{"compound": "diantimony trisulfide", "system": "atomically thin sheet, -0.75% in-plane biaxial strain", "method": "optB88-vdW", "electron band mass [m0]": 0.21}
{"compound": "Zr4Cu4HgGe", "space_group": "Cmmm", "system": "-1% biaxial strain in the (010) plane", "method": "SevenNet-0 (machine-learned potential)", "E(ε) − E(0) [meV atom⁻¹]": 1.661, "mean biaxial stress (tension positive) [GPa]": -1.555}
{"compound": "rhombohedral germanium(II) telluride", "system": "(11-20) biaxial strain, ε = -1.6%", "method": "DFT (r2SCAN)", "volume per atom [Å3/atom]": 27.0, "measured": "unstrained GeTe (Fm-3m): volume = 27.16 Å³/atom (diffraction)"}
{"compound": "cadmium manganese oxide (Cd2Mn3O8)", "space_group": "#12", "method": "PBE+U", "formation energy from the elements [eV atom⁻¹]": -1.75}
{"compound": "cobalt platinum silicide (CoPtSi2)", "space_group": "#4", "method": "PET-OMat-S (machine-learned potential)", "remark": "without LO-TO splitting", "highest phonon wavenumber at q = 0 (without LO–TO splitting) [cm^-1]": 341}
{"compound": "barium silver antimonide (Ba2AgSb)", "space_group": "#225", "system": "(001) biaxial strain, ε = +1.5%", "method": "optB88-vdW", "remark": "without LO-TO splitting", "highest phonon wavenumber at q = 0 (without LO–TO splitting) [cm^-1]": 86}
{"compound": "CsCl-type ruthenium monosilicide", "method": "RPBE", "density of states N(E) averaged over approximately EF ± 0.2 eV [states/eV per atom]": 0.129, "Voigt–Reuss–Hill shear modulus [GPa]": 102.7, "polycrystalline Young's modulus (Hill) [GPa]": 270.9, "elastic stiffness coefficient c11 [GPa]": 483.3, "elastic stiffness coefficient c12 [GPa]": 131.4, "elastic stiffness coefficient c44 [GPa]": 70.52}
{"compound": "CoCu", "space_group": "P-6m2", "method": "DFT (r2SCAN)", "formation energy from the elements [eV atom⁻¹]": 0.11}
{"compound": "As1 B2 N1", "space_group": "#115", "system": "(110) biaxial strain, ε = +0.5%", "method": "GFN1-xTB (tight binding)", "E(ε) − E(0) [meV atom⁻¹]": 0.655, "mean biaxial stress (tension positive) [GPa]": 2.176}
{"compound": "CuAu-ordered InGaSb2", "space_group": "P-4m2", "method": "PBE+D3(BJ)", "volume per atom [Å3/atom]": 31.9}
{"compound": "Ba2HfZrO6", "space_group": "Fm-3m", "method": "AM05", "calculated smallest direct gap [eV]": 3.292}
{"compound": "titanium ruthenium iridium oxide (TiRuIr2O8)", "space_group": "#35", "system": "+0.8% uniaxial strain parallel to [010]", "method": "DFT-PBE", "a-axis lattice constant [Å]": 6.460, "b [Å]": 6.546, "unit-cell parameter c [Å]": 6.199, "crystallographic density Dx [g/cm³]": 8.379, "mean NN distance [Å]": 1.980, "shortest O–neighbor distance in the first coordination shell [Å]": 1.977}
{"compound": "Pb4SnS5", "space_group": "Immm", "method": "DFT (r2SCAN)", "remark": "doubtful", "harmonic mean of the directional hole effective masses [m0]": 0.118}
{"compound": "S1 Se3 Te2 Zn6", "space_group": "#156", "method": "DFT (r2SCAN)", "crystallographic density Dx [g/cm³]": 5.266, "mean NN distance [Å]": 2.458, "a-axis lattice constant [Å]": 4.075, "unit-cell parameter c [Å]": 20.10, "⟨dNN⟩ (Zn site, 4-fold coordination) [Å]": 2.504}
{"compound": "Hg1 Pb1 S1 Se1", "space_group": "#156", "method": "DFT-PBEsol", "remark": "doubtful", "harmonic mean of the directional hole effective masses [m0]": 0.805}
{"compound": "Mo2GaC MAX phase", "space_group": "#194", "system": "-2.4% uniaxial strain parallel to [1-100]", "method": "DFT-PBEsol", "a-axis lattice constant [Å]": 2.981, "unit-cell parameter c [Å]": 13.24, "crystallographic density Dx [g/cm³]": 8.810, "mean NN distance [Å]": 2.250, "shortest Ga–neighbor distance in the first coordination shell [Å]": 2.734, "maximum distance from Ga to its first-shell neighbors [Å]": 3.036, "measured": "unstrained Mo2GaC (MAX phase, P63/mmc): a = 3.01, c = 13.18 Å; unstrained Mo2GaC (P63/mmc): density = 8.79 g/cm³ (theoretical density from lattice parameters)"}